First-principles data

formula & symmetry & system & experiment & theory & remark & result \\
\hline
SnC$_{3}$ & P$\bar{4}$m2 & +1.6% [001] uniaxial strain & - & PBE & - & strain energy 3.343 meV/atom; applied uniaxial stress (σ > 0 for tension) 6.700 GPa \\
indium nitride & - & (11$\bar{2}$0) plane strained biaxially by -3.6% & unstrained InN (P63mc): volume = 15.39 Å³/atom (diffraction) & PBE & - & atomic volume 15.7 Å³ per atom \\
Hf$_{3}$N$_{2}$ & R3m & (10$\bar{1}$0) plane strained biaxially by +1.6% & - & PBE & - & average DOS within approximately ±0.2 eV of the Fermi level 0.548 states/eV per atom; strain energy 8.125 meV/atom; half-trace of the in-plane stress tensor (compression negative) 6.021 GPa \\
TiTaNb$_{2}$N$_{4}$ & P2/m & at 2.5 GPa & - & LAK & - & average DOS within approximately ±0.2 eV of the Fermi level 0.446 states/eV per atom \\
TaRhCu2 & P4/mmm & - & - & PBEsol & - & ρ 12.58 g/cm3; mean NN distance 2.618 angstrom; unit-cell parameter a 3.702 angstrom; cell parameter along the c axis 3.958 angstrom; mean distance between the copper site and the 12 closest atoms 2.679 angstrom \\
trigonal selenium & P3$_{2}$21 & +2.4% (0001) biaxial strain, out-of-plane dimension fixed & unstrained Se (trigonal, P3121): hole mass = 1.4 m_e (density-of-states) & LDA & - & directionally averaged hole effective mass (harmonic mean) 0.213 m₀; strain energy 5.054 meV/atom; half-trace of the in-plane stress tensor (compression negative) 1.330 GPa \\
Ca3CdO4 & Cmmm & -1% uniaxial strain along [100] & - & PET-OMAD-S (machine-learned potential) & - & atomic volume 13.3 Å³ per atom \\
WMoO$_{6}$ & P4cc & +1.5% [001] uniaxial strain & - & AM05 & doubtful & directionally averaged hole effective mass (harmonic mean) 1.810 m₀ \\
Ru5Rh & Pmm2 & +2% biaxial strain in the (001) plane & - & PBEsol & - & average DOS within approximately ±0.4 eV of the Fermi level 0.977 states/eV per atom \\
AgCu$_{2}$In & P4/mmm & - & - & PBE & - & E$_{form}$ 0.05 eV atom⁻¹ \\
tin dioxide & P3$_{1}$21 & - & SnO2 (phase not stated): band gap = 3.5 eV (before swift heavy ion irradiation) & HSE06 & - & theoretical VBM–CBM gap 3.34 eV \\
SnSi$_{3}$C$_{4}$ & P$\bar{4}$3m & -1.6% [111] uniaxial strain & - & LDA & - & lowest optical-branch frequency at the BZ center (negative for an imaginary mode) 221.9 cm^-1; one-third of the trace of the high-frequency dielectric tensor 7.824; n$_{∞}$ (orientational average) 2.797 \\
Cd$_{2}$SSe & P$\bar{4}$m2 & (001) plane strained biaxially by -1.2% & - & PBE & - & unit-cell parameter a 4.226 angstrom; cell parameter along the c axis 6.150 angstrom; ρ 5.078 g/cm3; mean NN distance 2.593 angstrom; minimum distance from Cd to its nearest neighbors 2.571 angstrom; first-shell Cd bond distance (max.) 2.656 angstrom \\
Cu$_{2}$InGaO$_{4}$ & P$\bar{3}$m1 & - & - & LDA & - & lowest optical-branch frequency at the BZ center (negative for an imaginary mode) 36.21 cm^-1 \\
cubic strontium titanate & - & at 8 GPa & SrTiO3 (perovskite, Pm-3m) at ambient pressure: band gap = 3.27 eV & AM05 & - & theoretical VBM–CBM gap 1.85 eV \\
SrCaZr$_{2}$O$_{6}$ & P4/mmm & - & - & PBEsol & - & atomic volume 13.9 Å³ per atom \\